{"formula": "CuAu-I ordered InGaAs2", "xc": "DFT (PBEsol)", "remark": "doubtful", "G_Hill [GPa]": 30.20, "modulus of elasticity (Hill average) [GPa]": 77.84, "elastic stiffness coefficient c11 [GPa]": 102.4, "elastic stiffness coefficient c12 [GPa]": 34.18, "elastic stiffness coefficient c13 [GPa]": 46.76, "elastic stiffness coefficient c33 [GPa]": 92.64}
{"formula": "In3AlSb3As", "sg": "R3m, #160", "xc": "PET-MAD-S 1.6 (machine-learned potential)", "G_Hill [GPa]": 22.23, "modulus of elasticity (Hill average) [GPa]": 57.75, "elastic stiffness coefficient c11 [GPa]": 82.55, "elastic stiffness coefficient c12 [GPa]": 33.70, "elastic stiffness coefficient c13 [GPa]": 27.84, "elastic stiffness coefficient c33 [GPa]": 87.07}
{"formula": "WMoO6", "sg": "Cmm2", "xc": "DFT (PBEsol)", "remark": "doubtful: the cell is unstable against strain in DFT", "G_Hill [GPa]": 26.14, "modulus of elasticity (Hill average) [GPa]": 74.06, "Poisson's ratio (Voigt–Reuss–Hill average)": 0.416, "longitudinal wave speed cL in a polycrystal [km s⁻¹]": 5.706, "aggregate shear-wave velocity VS [km s⁻¹]": 2.159, "Debye temperature from elastic constants [K]": 303.3}
{"formula": "cubic PbTiO3", "case": "relaxed from Pm-3m", "xc": "MACE-MPA-0 (machine-learned potential)", "G_Hill [GPa]": 89.15, "modulus of elasticity (Hill average) [GPa]": 228.8, "Poisson's ratio (Voigt–Reuss–Hill average)": 0.283, "longitudinal wave speed cL in a polycrystal [km s⁻¹]": 6.067, "aggregate shear-wave velocity VS [km s⁻¹]": 3.335, "Debye temperature from elastic constants [K]": 476.2, "experiment": "PbTiO3 (P4mm): Young's modulus 81 GPa (298 K); PbTiO3 (tetragonal perovskite, P4mm): Poisson's ratio 0.2; PbTiO3 (P4mm): Debye temperature 337 K (polycrystal, calorimetric, specific heat)"}
{"formula": "WO3", "sg": "Pm-3m, #221", "xc": "DFT (PBE)", "G_Hill [GPa]": 126.9, "modulus of elasticity (Hill average) [GPa]": 322.1, "elastic stiffness coefficient c11 [GPa]": 610.0, "elastic stiffness coefficient c12 [GPa]": 43.26, "elastic stiffness coefficient c44 [GPa]": 69.10}
{"formula": "Fe2Te3", "sg": "P-31c", "xc": "PET-OMat-S (machine-learned potential)", "G_Hill [GPa]": 38.69, "modulus of elasticity (Hill average) [GPa]": 98.78, "elastic stiffness coefficient c11 [GPa]": 140.8, "elastic stiffness coefficient c12 [GPa]": 60.58, "elastic stiffness coefficient c13 [GPa]": 46.66, "elastic stiffness coefficient c33 [GPa]": 92.95}
{"formula": "Mg4S2SeTe", "sg": "P3m1", "xc": "MACE-MPA-0 (machine-learned potential)", "G_Hill [GPa]": 16.23, "modulus of elasticity (Hill average) [GPa]": 43.67, "elastic stiffness coefficient c11 [GPa]": 70.43, "elastic stiffness coefficient c12 [GPa]": 37.89, "elastic stiffness coefficient c13 [GPa]": 32.39, "elastic stiffness coefficient c33 [GPa]": 77.54}
{"formula": "Ba2HfZrO6", "sg": "P4/mmm, #123", "xc": "PBEsol+U", "G_Hill [GPa]": 102.0, "modulus of elasticity (Hill average) [GPa]": 254.0, "elastic stiffness coefficient c11 [GPa]": 333.5, "elastic stiffness coefficient c12 [GPa]": 82.69, "elastic stiffness coefficient c13 [GPa]": 82.69}
{"formula": "In2GaAlS6", "sg": "Cm, #8", "xc": "MACE-MPA-0+D3(BJ) (machine-learned potential)", "G_Hill [GPa]": 27.62, "modulus of elasticity (Hill average) [GPa]": 72.65, "Poisson's ratio (Voigt–Reuss–Hill average)": 0.315, "longitudinal wave speed cL in a polycrystal [km s⁻¹]": 4.976, "aggregate shear-wave velocity VS [km s⁻¹]": 2.584, "Debye temperature from elastic constants [K]": 313.0}
{"formula": "w-InN", "xc": "DFT (PBE)", "G_Hill [GPa]": 53.24, "modulus of elasticity (Hill average) [GPa]": 139.3, "elastic stiffness coefficient c11 [GPa]": 199.7, "elastic stiffness coefficient c12 [GPa]": 92.38, "elastic stiffness coefficient c13 [GPa]": 75.58, "elastic stiffness coefficient c33 [GPa]": 205.5, "experiment": "C12 104 GPa (298 K); InN (P63mc): C11 225 GPa (film, grazing-incidence inelastic x-ray scattering), C13 108 GPa (film, grazing-incidence inelastic x-ray scattering), C33 265 GPa (film, grazing-incidence inelastic x-ray scattering)"}
{"formula": "KScNb2O6", "sg": "Amm2", "xc": "MACE-MPA-0 (machine-learned potential)", "G_Hill [GPa]": 54.79, "modulus of elasticity (Hill average) [GPa]": 145.1, "Poisson's ratio (Voigt–Reuss–Hill average)": 0.324, "longitudinal wave speed cL in a polycrystal [km s⁻¹]": 6.833, "aggregate shear-wave velocity VS [km s⁻¹]": 3.489, "Debye temperature from elastic constants [K]": 488.8}
{"formula": "NaCuCl2", "sg": "P4/mmm", "xc": "DFT (PBE)", "G_Hill [GPa]": 13.84, "modulus of elasticity (Hill average) [GPa]": 36.88, "elastic stiffness coefficient c11 [GPa]": 55.41, "elastic stiffness coefficient c12 [GPa]": 30.79, "elastic stiffness coefficient c13 [GPa]": 25.68}